First-principles data

Within r2SCAN+SOC, CaAgAl6 [P4/mmm, tetragonal] is found to have a density of states within about 0.2 eV of the Fermi level of 0.177 states/eV per atom.
Within PET-OMAD-S (machine-learned potential), TaNbCo4Al6 [I4/mmm] (-1% biaxial strain in the (100) plane) is found to have a lowest optical phonon at the zone centre (negative if imaginary) of 119.7 cm⁻¹.
Within PBEsol, ScAl5N6 [P31m, trigonal] is found to have an electron effective mass of 0.98 electron masses.
Within r²SCAN, BaMgOS [P63mc, hexagonal] is found to have a formation energy of -2.42 eV per atom.
La2O2Te [I4/mmm, tetragonal] was studied in PBEsol, where its volume equals 21.6 Å³ per atom. In the lab, it shows a volume of 22.26 Å³/atom (diffraction).
FeCr2S4 [C2/m] (-0.8% biaxial strain in the (001) plane) was studied in PBEsol+DMFT, where its calculated band gap equals 0.00 eV.
VSnTaS6 [P3m1, trigonal] was studied in optPBE-vdW, where its magnetic moment equals 0.12 μB per atom.
Within HSE06, SrBi2Ga2O7 [R32, rhombohedral] is found to have a calculated band gap of 4.44 eV.
Within MS-PBEl, BaSrAuAg [F-43m, cubic] is found to have a density of states within about 0.2 eV of the Fermi level of 0.738 states/eV per atom and a mean Fermi velocity of 5.258 10⁵ m/s.
ordered Sr0.5Ca0.5RuGe [P4mm, tetragonal] was studied in r²SCAN, where its lattice constant a equals 4.351 Å, its lattice constant c equals 6.961 Å, its density equals 5.985 g/cm³ and its mean distance to the nearest neighbour equals 2.677 Å.
ordered WGe0.5Si1.5 [P4/mmm, tetragonal] was studied in HSE06, where its calculated band gap equals 0.00 eV.
Within SevenNet-l3i5 (machine-learned potential), Ir2Ag3 [R-3m, rhombohedral] is found to have an elastic constant C44 of 17.42 GPa, a Poisson's ratio (Hill average) of 0.384, a longitudinal speed of sound in a polycrystal of 3.774 km/s, a transverse speed of sound in a polycrystal of 1.637 km/s and an elastic Debye temperature of 216.5 K.
Within BEEF-vdW, Na2CdI4 [I-42m, tetragonal] (remark: doubtful: it relaxed to a cell whose proportions differ from the given one's by over 8%) is found to have a volume of 48.3 Å³ per atom.
In4NP2As [Pmm2, orthorhombic] was studied in HSE06, where its calculated band gap equals 0.28 eV.
ordered Hg0.5Zn0.5Se [P-4m2, tetragonal] (pressurized to 4.5 GPa) was studied in PBEsol, where its lowest optical phonon at the zone centre (negative if imaginary) equals 23.41 cm⁻¹.
Within PET-MAD-S 1.6 (machine-learned potential), Ag2CuAl4 [P4/mmm, tetragonal] is found to have a volume of 16.3 Å³ per atom.
Within HSE06, Pd2Ag2Al [I4/mmm, tetragonal] (+1.5% [100]/[001] shear strain) is found to have a density of states within about 0.2 eV of the Fermi level of 0.215 states/eV per atom, an energy relative to the unstrained cell of 0.623 meV/atom and a shear stress of 0.857 GPa.
Be2Zn3S2Te3 [R3m, rhombohedral] was studied in PBEsol, where its hole mass (harmonic mean over directions) equals 0.283 m_e, its shear modulus (Hill average) equals 30.42 GPa, its Young's modulus (Hill average) equals 78.36 GPa, its elastic constant C11 equals 101.7 GPa and its elastic constant C12 equals 42.00 GPa.
Within evGW0@r2SCAN, Pb3SnTe4 [Cmmm, orthorhombic] is found to have a calculated smallest direct gap of 0.506 eV.
Within PBEsol, ordered GaP0.4As0.6 [I-4m2, tetragonal] is found to have a bulk modulus of 76 GPa.
MgZr3P [Pm-3m] was studied in WC, where its density of states within about 0.2 eV of the Fermi level equals 0.662 states/eV per atom.
Within LDA, ordered Zn0.75Cd0.25As2 [P-3m1, trigonal] is found to have an energy of mixing from CdAs2 and ZnAs2 in the P-3m1 structure of 9.355 meV/atom.
CaFe2Si2 [I4/mmm, tetragonal] (ε_[100] = +2%, uniaxial) was studied in PBEsol, where its magnetic moment equals 0.24 μB per atom.
Sc6Ga2N [Fm-3m, cubic] was studied in PBEsol, where its bulk modulus equals 86 GPa.
Within PET-OMAD-S (machine-learned potential), B2 PdCu [Pm-3m, cubic] (-1.5% (111) biaxial strain, out-of-plane dimension fixed) (remark: without LO-TO splitting) is found to have a highest zone-center phonon of 242 cm⁻¹.
Within PBEsol, MoVSi [P4/nmm] is found to have a resistivity times mean free path, ρλ (along c) of 27.41 10⁻¹⁶ Ω m².
Pb4O2SBr2 [C2/m, monoclinic] was studied in MACE-MPA-0 (machine-learned potential), where its bulk modulus equals 28 GPa.
Within r²SCAN, CoNi8 [I4/mmm, tetragonal] is found to have a volume of 10.5 Å³ per atom.
Zr3Sc3Ru2Pd4 [I4/mmm] was studied in MACE-MPA-0 (machine-learned potential), where its volume equals 18.1 Å³ per atom.
Within r²SCAN, ordered LiGa0.5Al0.5O2 [I-4, tetragonal] (remark: without LO-TO splitting) is found to have a highest zone-center phonon of 736 cm⁻¹.
Sc2MoC2 [C2/c] was studied in PBEsol, where its lowest optical phonon at the zone centre (negative if imaginary) equals 152.0 cm⁻¹, its electron-phonon coupling constant λ equals 0.338 and its electrons' mean free path at 300 K equals 5.080 nm.
Within r²SCAN, PdSi2P3 [Imm2, orthorhombic] (in the NiSi2P3 lattice) is found to have a mean distance to the nearest neighbour of 2.210 Å and a mean distance from the Pd site to its 4 nearest neighbours of 2.289 Å.